First-principles data

Formula & Symmetry & System & Method & Compression modulus [GPa] & observed \\
\hline
Sr$_{2}$NiCuAs$_{2}$ & P$\bar{6}$m2, #187 & - & DFT (PBEsol) & 71 & - \\
NaInSnO$_{4}$ & I$\bar{4}$, #82 & - & SevenNet-l3i5+D3(BJ) (machine-learned potential) & 40 & - \\
SnGe$_{4}$C & P3m1, #156 & - & DFT (LDA) & 78 & - \\
Sr2HfAlO6 & Fm-3m & - & DFT (r2SCAN) & 172 & - \\
RhCu$_{5}$ & Cmmm, #65 & - & DFT (PBEsol) & 186 & - \\
Be$_{4}$HgS$_{5}$ & R3m, #160 & - & DFT (PBEsol) & 86 & - \\
Y$_{6}$Al$_{2}$O & Fm$\bar{3}$m, #225 & - & DFT (r2SCAN) & 66 & - \\
Y$_{3}$Hg$_{2}$Ga & P4/mmm, #123 & - & HSE12s & 68 & - \\
CdI$_{2}$Cl & C2, #5 & - & hybrid DFT (HSE06) & 3 & - \\
MgCuP & P$\bar{6}$2m, #189 & - & PET-OMAD-S (machine-learned potential) & 99 & - \\
Mg8NiRh3 & C2/m & - & DFT (PBEsol) & 66 & - \\
MgV2I6 & C2/m & - & PET-OMat-S+D3(BJ) (machine-learned potential) & 23 & - \\
rhombohedral barium titanium oxide & R3m, #160 & pressurized to 5 GPa & DFT (PBEsol) & 163 & BaTiO3 (rhombohedral perovskite, R3m): bulk modulus = 124 GPa (175 K, high-pressure neutron powder diffraction) \\
ordered Mg$_{0.4}$Zn$_{0.6}$ & R$\bar{3}$m, #166 & - & PET-OMat-S (machine-learned potential) & 48 & - \\
Zn$_{3}$TeO$_{2}$ & Cmc2$_{1}$, #36 & - & PET-MAD-S 1.6 (machine-learned potential) & 101 & - \\
KNa$_{5}$O$_{2}$S & Cm, #8 & - & DFT (PBEsol) & 26 & - \\
TiMo$_{2}$ & Cmmm, #65 & - & PET-OMAD-S (machine-learned potential) & 190 & - \\
SrAg$_{2}$Sn$_{3}$ & P6/mmm, #191 & - & MACE-MPA-0 (machine-learned potential) & 42 & - \\
PbGe$_{3}$ & I$\bar{4}$2d, #122 & - & DFT (PBEsol) & 52 & - \\
Y2Ni4Ge2SbAs & Amm2 & - & DFT (r2SCAN) & 121 & - \\
ZrNi$_{5}$As & P4/mmm, #123 & - & PET-OMat-S (machine-learned potential) & 162 & - \\
PbSi$_{6}$C$_{2}$Ge$_{5}$ & R3m, #160 & - & DFT (PBEsol) & 87 & - \\
As$_{4}$TeSe$_{3}$Cl$_{4}$ & P1, #1 & - & PET-OMat-S+D3(BJ) (machine-learned potential) & 24 & - \\
Fr$_{2}$NaGaCl$_{6}$ & Fm$\bar{3}$m, #225 & - & PET-MAD-S 1.6 (machine-learned potential) & 26 & - \\
SrScPt$_{2}$Zn & I$\bar{4}$m2, #119 & - & SevenNet-0 (machine-learned potential) & 82 & - \\
SrCa$_{3}$SiGeO$_{8}$ & C2, #5 & - & HISS & 102 & - \\
BeZn$_{2}$CdTe$_{4}$ & P$\bar{4}$2m, #111 & - & DFT (PBEsol) & 50 & - \\
AgHg2BSe4 & Pmn21 & - & DFT (PBEsol) & 59 & - \\
Mg$_{2}$Zn$_{3}$CdSe$_{4}$Te$_{2}$ & P1, #1 & - & DFT (r2SCAN) & 52 & - \\
Pb$_{3}$ZnSnTe$_{5}$ & R3m, #160 & - & PET-OMAD-S (machine-learned potential) & 43 & - \\
Ti3GaB4 & Pmmm & - & DFT (PBEsol) & 208 & - \\
Ti2V2Ru & R-3m & - & MACE-MPA-0 (machine-learned potential) & 146 & - \\